Simulation summary

Compound, Space group, Theory, Remark, Result, experiment
tetragonal Bi2Yb4O, I4/mmm, MACE-MPA-0 (machine-learned potential), -, C44 33.92 GPa; Hill-averaged Poisson ratio 0.230; longitudinal wave velocity of the polycrystalline aggregate 3.420 km s⁻¹; transverse wave speed c_T in a polycrystalline solid 2.026 km s⁻¹; Debye temperature from elastic constants 223.7 K, -
rhombohedral Cu6Ir, R-3m, SevenNet-l3i5 (machine-learned potential), -, C44 38.59 GPa; Hill-averaged Poisson ratio 0.366; longitudinal wave velocity of the polycrystalline aggregate 4.658 km s⁻¹; transverse wave speed c_T in a polycrystalline solid 2.144 km s⁻¹; Debye temperature from elastic constants 310.4 K, -
rhombohedral RuLa2SrO6, R-3, SevenNet-l3i5 (machine-learned potential), -, C44 20.44 GPa; Hill-averaged Poisson ratio 0.325; longitudinal wave velocity of the polycrystalline aggregate 4.507 km s⁻¹; transverse wave speed c_T in a polycrystalline solid 2.295 km s⁻¹; Debye temperature from elastic constants 307.8 K, -
trigonal Ni3PtCo2, P3m1, MACE-MPA-0 (machine-learned potential), -, C44 83.46 GPa; Hill-averaged Poisson ratio 0.297; longitudinal wave velocity of the polycrystalline aggregate 5.461 km s⁻¹; transverse wave speed c_T in a polycrystalline solid 2.932 km s⁻¹; Debye temperature from elastic constants 424.8 K, -
trigonal Al2Au2Ni2TaZr, P3m1, PET-OMat-S (machine-learned potential), -, C44 67.05 GPa; Hill-averaged Poisson ratio 0.315; longitudinal wave velocity of the polycrystalline aggregate 4.674 km s⁻¹; transverse wave speed c_T in a polycrystalline solid 2.428 km s⁻¹; Debye temperature from elastic constants 319.3 K, -
tetragonal Ta2PbBaO6, P4/mmm, MACE-MPA-0 (machine-learned potential), -, C44 50.98 GPa; Hill-averaged Poisson ratio 0.327; longitudinal wave velocity of the polycrystalline aggregate 5.219 km s⁻¹; transverse wave speed c_T in a polycrystalline solid 2.645 km s⁻¹; Debye temperature from elastic constants 366.5 K, -
cubic RuY, Pm-3m, DFT-PBEsol, -, C44 40.01 GPa; Hill-averaged Poisson ratio 0.321; longitudinal wave velocity of the polycrystalline aggregate 4.791 km s⁻¹; transverse wave speed c_T in a polycrystalline solid 2.462 km s⁻¹; Debye temperature from elastic constants 308.2 K, -
tetragonal Zr2Pr2O5S2, I4/mmm, MACE-MPA-0 (machine-learned potential), -, C44 26.02 GPa; Hill-averaged Poisson ratio 0.346; longitudinal wave velocity of the polycrystalline aggregate 5.893 km s⁻¹; transverse wave speed c_T in a polycrystalline solid 2.857 km s⁻¹; Debye temperature from elastic constants 363.7 K, -
tetragonal Ga2ZnTi5, I4/mmm, SevenNet-0 (machine-learned potential), -, C44 29.30 GPa; Hill-averaged Poisson ratio 0.417; longitudinal wave velocity of the polycrystalline aggregate 5.019 km s⁻¹; transverse wave speed c_T in a polycrystalline solid 1.892 km s⁻¹; Debye temperature from elastic constants 252.9 K, -
hexagonal K4Na2AsBi, P-6m2, PET-MAD-S 1.6 (machine-learned potential), -, C44 9.23 GPa; Hill-averaged Poisson ratio 0.214; longitudinal wave velocity of the polycrystalline aggregate 3.117 km s⁻¹; transverse wave speed c_T in a polycrystalline solid 1.879 km s⁻¹; Debye temperature from elastic constants 187.5 K, -
Sc2NiGa, P4/mmm, MACE-MPA-0 (machine-learned potential), -, C44 50.52 GPa; Hill-averaged Poisson ratio 0.286; longitudinal wave velocity of the polycrystalline aggregate 5.186 km s⁻¹; transverse wave speed c_T in a polycrystalline solid 2.838 km s⁻¹; Debye temperature from elastic constants 363.6 K, -
tetragonal SnGa3Ag2Sc6, I4mm, MACE-MPA-0 (machine-learned potential), -, C44 43.46 GPa; Hill-averaged Poisson ratio 0.356; longitudinal wave velocity of the polycrystalline aggregate 4.160 km s⁻¹; transverse wave speed c_T in a polycrystalline solid 1.967 km s⁻¹; Debye temperature from elastic constants 242.8 K, -
tetragonal Ag6AuCuSc4, I4mm, PET-OMat-S (machine-learned potential), -, C44 47.46 GPa; Hill-averaged Poisson ratio 0.321; longitudinal wave velocity of the polycrystalline aggregate 4.170 km s⁻¹; transverse wave speed c_T in a polycrystalline solid 2.141 km s⁻¹; Debye temperature from elastic constants 269.9 K, -
tetragonal Fe3MnLa2As4, P-4m2, SevenNet-0 (machine-learned potential), not the ground state, C44 28.38 GPa; Hill-averaged Poisson ratio 0.364; longitudinal wave velocity of the polycrystalline aggregate 3.963 km s⁻¹; transverse wave speed c_T in a polycrystalline solid 1.830 km s⁻¹; Debye temperature from elastic constants 236.3 K, -
BaNi2Si, P63/mmc, MACE-MPA-0 (machine-learned potential), -, C44 14.73 GPa; Hill-averaged Poisson ratio 0.319; longitudinal wave velocity of the polycrystalline aggregate 4.422 km s⁻¹; transverse wave speed c_T in a polycrystalline solid 2.281 km s⁻¹; Debye temperature from elastic constants 279.5 K, -
double perovskite WCoBa2O6, -, DFT-PBEsol, -, C44 85.66 GPa; largest atomic spin magnetic moment 2.587 Bohr magnetons; Hill-averaged Poisson ratio 0.314; longitudinal wave velocity of the polycrystalline aggregate 5.440 km s⁻¹; transverse wave speed c_T in a polycrystalline solid 2.833 km s⁻¹; Debye temperature from elastic constants 402.4 K, "ordered moment = 2 μB (cubic double perovskite, rock-salt ordered, powder, for Co, 2 K, neutron diffraction)"